First-principles data

At the B3LYP level, Zr3Ge3N8 (C2) (-1% biaxial strain in the (100) plane) shows a theoretical band gap of 3.16 eV.
At the LDA level, BaSrTi2O6 (P4/mmm) shows a theoretical band gap of 1.79 eV. Experiment gives Ba0.5Sr0.5TiO3 (alloy, Pm-3m) an optical gap of 3.2 eV (film, spin-coated at 8000 rpm on Si, annealed at 850 C, Tauc plot from reflectance).
At the r2SCAN+D4 level, CdMg4S3Se2 (R3m, #160) shows a theoretical band gap of 2.81 eV.
At the GGA-PBEsol level, Pt3Se4Te2 (P-3m1, #164) (+1.5% biaxial strain parallel to (0001)) shows a theoretical band gap of 0.00 eV.
At the PW91 level, silver sulfide (Cmcm, #63) (-2.4% biaxial strain parallel to (001)) (remark: doubtful: it relaxed to a cell whose proportions differ from the given one's by over 8%) shows a theoretical band gap of 0.96 eV. In experiments on unstrained Ag2S (α), the band gap is 1.0 eV (approximate).
According to LAK, SrPbO3 (I4/mcm) (on the lattice of BaPbO3) has a theoretical band gap of 0.29 eV. Experiment gives unstrained SrPbO3 (Pnma) a band gap of 1.76 eV (optical).
At the GGA-PBE level, Sr2BiNbO6 (Pmm2, #25) shows a theoretical band gap of 1.36 eV.
According to GGA-PBE, siderite (iron carbonate) (with the lattice vectors of MnCO3) has a theoretical band gap of 0.00 eV.
At the r²SCAN level, IrCu2Al (R3m, #160) (with the lattice vectors of AgCu2Al) shows a theoretical band gap of 0.00 eV.
According to HSE06@PBE, Ge2ZrSnO6 (P4/mmm, #123) has a theoretical band gap of 3.02 eV.
At the vdW-DF-C09 level, tungsten trisulfide (P4/mbm, #127) shows a theoretical band gap of 0.88 eV.
At the SCAN level, In2AsSb (P3m1, #156) shows a theoretical band gap of 0.00 eV. Experimentally, InAs0.50Sb0.50 (alloy, zinc blende, F-43m) has a band gap of 0.11 eV (film, 5 K, magneto-infrared transmission).
According to GFN1-xTB (tight binding), WMo3S8 (P-6m2, #187) (uniaxial strain ε = +1.5% along [11-20]) (remark: doubtful: it relaxed to a cell whose proportions differ from the given one's by over 8%) has a theoretical band gap of 0.57 eV.
At the HSE level, InAl2Sb3 (P3m1, #156) shows a theoretical band gap of 1.36 eV.
According to HSE, tausonite (strontium titanate) has a theoretical band gap of 3.24 eV. In experiments on SrTiO3 (Pm-3m), the band gap is 3.2 eV (298 K).
At the HSE06@PBE level, alpha-MoO3 (Pnma) (-1% uniaxial strain along [100]) shows a theoretical band gap of 3.36 eV. When unstrained MoO3 (Pnma) is measured, the band gap is 2.8 eV (powder, diffuse reflectance).
At the PBE0 level, tetragonal lead titanate (-1% biaxial strain parallel to (110)) shows a theoretical band gap of 3.92 eV.
According to rev-vdW-DF2, Tl4Ga4SSe7 (Pm, #6) (+3% biaxial strain parallel to (001)) has a theoretical band gap of 0.00 eV.
According to PBE0@PBE, In3GaSe4 (P3m1, #156) (uniaxial strain ε = +0.5% along [0001]) has a theoretical band gap of 1.67 eV.
According to GGA-PBE, scandium aluminate (R32, #155) (uniaxial strain ε = -1.2% along [0001]) has a theoretical band gap of 4.35 eV.
According to PBE+D3(BJ), ScNbP2Cl2 (P-6m2) has a theoretical band gap of 0.00 eV.
According to HSE, Hf2ZrO6 (Immm, #71) has a theoretical band gap of 5.21 eV.
According to GGA-PBEsol, GaAl2N3 (P3m1, #156) has a theoretical band gap of 2.91 eV. Experiment gives GaAl2N3 (alloy, P63mc) a band gap of 4.87 eV (film, optical transmittance and reflectance).
At the LDA level, ScGe2SbTe5 (P3m1, #156) (+1% biaxial strain parallel to (0001)) shows a theoretical band gap of 0.39 eV.
At the GGA-PBE level, zirconia (P42/nmc, #137) (uniaxial strain ε = +1% along [110]) shows a theoretical band gap of 3.95 eV. As measured, unstrained ZrO2 (tetragonal, P42/nmc) has a band gap of 5.8 eV.
According to LDA, orthorhombic magnesium silicon nitride (Pna21, #33) (uniaxial strain ε = -1% along [100]) has a theoretical band gap of 4.00 eV. When unstrained MgSiN2 (wurtzite-type superstructure, orthorhombic, Pna21) is measured, the band gap is 5.6 eV (powder, X-ray absorption and emission spectroscopy).
According to GW (G₀W₀@PBE), In2AlP3 (I-4m2, #119) has a theoretical band gap of 1.95 eV.
According to HSE06@PBE, GeSi2O6 (C222, #21) (+0.75% biaxial strain parallel to (001)) has a theoretical band gap of 6.39 eV.
According to PBE+D3(BJ), W3MoS8 (Imm2, #44) (+2.25% (010) biaxial strain, out-of-plane dimension fixed) has a theoretical band gap of 0.70 eV. Experiment gives Mo0.25W0.75S2 (alloy, P63/mmc) a band gap of 2.27 eV (1 layer, 300 K, scanning tunnelling spectroscopy).
At the HSE level, bismuth monoiodide (Pm-3m, #221) shows a theoretical band gap of 0.00 eV. Experimentally, BiI (C2/m) has a band gap of 0.14 eV (ARPES on cleaved).
At the r²SCAN level, Ba2ZnN2 (I4/mmm, #139) (-2% biaxial strain parallel to (100)) shows a theoretical band gap of 0.50 eV.
At the HSE06@PBE level, vacancy-ordered double perovskite cesium tellurium chloride (-1% biaxial strain parallel to (001)) shows a theoretical band gap of 3.38 eV. Experimentally, unstrained Cs2TeCl6 (Fm-3m) has an optical gap of 3.15 eV (powder, 300 K, UV-vis absorption).